ScAuPd$_4$ [F$\bar{4}$3m, #216] was studied in PBEsol, where its bulk modulus B$_0$ equals 169 GPa.
Within PBEsol, Pt$_5$InGe [P4/mmm, #123] is found to have a bulk modulus B$_0$ of 218 GPa.
Within PBEsol, Hf2VRu [P4/mmm] (remark: not the ground state) is found to have a bulk modulus B$_0$ of 166 GPa.
Within PET-OMat-S (machine-learned potential), FeRh$_2$In [Pm$\bar{3}$m, #221] is found to have a bulk modulus B$_0$ of 168 GPa.
CaPdMn [Imma] was studied in SevenNet-0 (machine-learned potential) (remark: not the ground state), where its bulk modulus B$_0$ equals 71 GPa.
Within HSE06, Sc$_3$BiN [Pm$\bar{3}$m, #221] (with the lattice vectors of Sc$_3$InN) is found to have a bulk modulus B$_0$ of 118 GPa.
Within MACE-MPA-0 (machine-learned potential), Ga$_4$PAsSb$_2$ [Amm2, #38] (under an applied pressure of 1 GPa) is found to have a bulk modulus B$_0$ of 60 GPa.
PoAsBr [P3m1, #156] was studied in r2SCAN+D3(BJ), where its bulk modulus B$_0$ equals 38 GPa.
LuI$_3$O$_9$ [P2$_1$/c, #14] was studied in r²SCAN, where its bulk modulus B$_0$ equals 27 GPa.
NiHf [Pm$\bar{3}$m, #221] (with the lattice vectors of NiTi) was studied in PBEsol, where its bulk modulus B$_0$ equals 318 GPa.
Within MACE-MPA-0 (machine-learned potential), Ru$_8$Si [I4/mmm, #139] is found to have a bulk modulus B$_0$ of 269 GPa.
Within PET-OMat-S (machine-learned potential), Na$_4$Co$_7$O$_{16}$ [P2$_1$, #4] is found to have a bulk modulus B$_0$ of 94 GPa.
Au$_5$NiAs [P4/mmm, #123] was studied in HSE06, where its bulk modulus B$_0$ equals 118 GPa.
Mg$_2$SSe [I$\bar{4}$2d, #122] was studied in r²SCAN, where its bulk modulus B$_0$ equals 56 GPa.
nickel diselenide [P6$_3$mc, #186] was studied in r2SCAN+D3(BJ), where its bulk modulus B$_0$ equals 60 GPa.
Within MACE-MPA-0 (machine-learned potential), lanthanum niobate [I4$_1$/amd, #141] is found to have a bulk modulus B$_0$ of 102 GPa. Experiment gives LaNbO4 (C2/c) a bulk modulus of 111 GPa (high-pressure study to 3.3 GPa).